First-principles data

Q: What does HSE06+D3 give for chalcopyrite copper gallium sulfide?
A: The V/N is 18.2 A^3/atom.
In the lab, it shows a volume of 18.72 Å³/atom (diffraction).

Task: estimate the HSEsol result for CuZn7Sn8As16 (space group I-4).
Answer: V/N 24.5 A^3/atom

Task: estimate the r2SCAN+rVV10 result for monoclinic CsSb₂F₇ (space group C2/c).
Answer: V/N 17.4 A^3/atom
Measurements on it find a volume of 18.57 Å³/atom (diffraction).

Task: estimate the HSE06+D3 result for rhombohedral aluminum arsenite (AlAsO₃) (space group R3̄).
Answer: V/N 12.0 A^3/atom

Task: estimate the r2SCAN+rVV10 result for Na2Pb2S3 (space group P-3m1).
Answer: V/N 24.8 A^3/atom

Task: estimate the DFT (r2SCAN) result for orthorhombic Pd₂Tl intermetallic (space group Pnma).
Answer: V/N 17.4 A^3/atom

Q: What does r2SCANh give for CaV3O8 (space group P21/m)?
A: The V/N is 12.5 A^3/atom.

Q: What does DFT (r2SCAN) give for Ca12Ti11Sn(BO3)24 (space group P-1)?
A: The V/N is 10.5 A^3/atom.

Q: What does DFT (r2SCAN) give for cubic magnesium nickel arsenide (Mg₆Ni₁₆As₇) (space group Fm3̄m)?
A: The V/N is 12.9 A^3/atom.

Task: estimate the DFT (r2SCAN) result for orthorhombic zirconium cobalt germanide (ZrCoGe₃) (space group Cmmm).
Answer: V/N 16.5 A^3/atom

Q: What does DFT (r2SCAN) give for monoclinic Cu₂SiS₃?
A: The V/N is 17.4 A^3/atom.

Task: estimate the DFT (r2SCAN) result for FeCu3Si8P12 (space group P1).
Answer: V/N 17.9 A^3/atom

Task: estimate the DFT (r2SCAN) result for MnNi6As (space group P4/mmm).
Answer: V/N 11.2 A^3/atom

Task: estimate the DFT-LDA result for orthorhombic indium zirconium nitride (InZr₆N₄) (space group Cmcm).
Answer: V/N 14.2 A^3/atom

Task: estimate the DFT (r2SCAN) result for rhombohedral calcium hexafluoroplatinate (CaPtF₆) (space group R3̄).
Answer: V/N 14.6 A^3/atom
Measurements on CaPtF6 (R-3) find a volume of 14.64 Å³/atom (diffraction).

Task: estimate the DFT (r2SCAN) result for Y4CO3 (space group P2/c).
Answer: V/N 14.5 A^3/atom